First-principles data

According to rev-vdW-DF2, antimony sulfide (space group R-3m) has a volume of 24.6 Å^3/atom. Experiment gives Sb2S3 (Pnma) a volume of 24.37 Å³/atom (diffraction). At the GLLB-SC level, Cd3 S1 Se2 (space group R3) (biaxial ε∥ = +1%, (0001) plane) shows a hole effective mass (harmonic mean over directions) of 0.311 m_e. At the DFT (LDA) level, h-BN (space group P63/mmc) (-3% biaxial strain in the (0001) plane) (remark: doubtful) shows a hole effective mass (harmonic mean over directions) of 0.858 m_e. According to PBE0, magnesium arsenide (space group Pn-3m) (biaxial ε∥ = +2.4%, (001) plane) has a theoretical energy band gap of 1.82 eV. Experiment gives unstrained Mg3As2 (cubic, Ia-3) a band gap of 2.6 eV. According to GW (G0W0@PBE), MgZn2O3 (magnesium zinc oxide) (space group P-3m1) (+4.5% (0001) biaxial strain, out-of-plane dimension fixed) has a theoretical energy band gap of 2.77 eV. Experimentally, MgZn2O3 (alloy, P63mc) has a band gap of 3.99 eV (film, optical transmission). According to PBE+D3(BJ), Re1 S3 Se1 Ti1 (space group P3m1) has a magnetization M of 0.06 μ_B/atom. According to DFT (PBE), Co3Pd2Ni3 (space group Pm) (+2% biaxial strain in the (001) plane, other dimensions held) has a mean density of states in a window of roughly ±0.2 eV centred on EF of 1.343 states/eV per atom, a spin polarization around the Fermi energy of -77.08 %, a highest spin magnetic moment among all atomic sites of 1.892 μB, a strain energy of 12.10 meV per atom and an average in-plane stress (σxx + σyy)/2 (tensile > 0) of 7.732 GPa. At the DFT (PBEsol) level, cubic perovskite calcium ruthenium trioxide shows a crystallographic density Dx of 5.425 g/cc, a mean nearest-neighbor separation of 2.095 Å, a lattice constant a of 3.869 Å and an avg. NN distance at the Ca site (12 neighbors) of 2.736 Å.